Simulation summary

| Compound | Symmetry | Case | experimental value | Method | Calculated band gap [eV] |
|---|---|---|---|---|---|
| orthorhombic SnGeO4(100) surface | #31 | 4.6 Å thick film | - | HSE06@PBE | 1.5 |
| rhombohedral BiSbTe3 | #160 | 2D slab, 1L nanosheet | - | DFT-LDA | 0.7 |
| 2H-SiC(10-10) surface | - | d_slab = 10.7 Å, hydrogen termination | bulk SiC (2H, P63mc): band gap 3.2 eV | r²SCAN+D4 | 3.1 |
| tetragonal NbAs(100) surface | #109 | 3.4 Å thick film | bulk NbAs (I41md): band gap 0 eV (a metal, no gap) | DFT (PBEsol) | 0.0 |
| CsCl-type ScAg(110) surface | - | 9.6 Å thick film | - | PW91 | 0.0 |
| rhombohedral CdZnSeTe | #160 | - | - | r2SCAN meta-GGA | 0.4 |
| monoclinic TiGe2O6(001) surface | #5 | 17.6 Å thick film | - | optB88-vdW | 3.9 |
| monoclinic CdZn3O4(010) surface | #8 | 5.0 Å thick film | CdZn3O4 (alloy, P63mc): band gap 2.46 eV (film, near-band-edge luminescence) | DFT (PBEsol) | 1.3 |
| LaSiGeTaO8 | I-4m2 | - | - | DFT (PBE) | 3.0 |
| orthorhombic Sn3ZnO4 | #25 | - | - | DFT-LDA | 0.5 |
| trigonal PdNiBi2(11-20) surface | #164 | 4.2 Å thick film | - | DFT (PBE) | 0.0 |
| rhombohedral In5P3Sb2(11-20) surface | #160 | 8.7 Å thick film | - | PBE0 | 2.2 |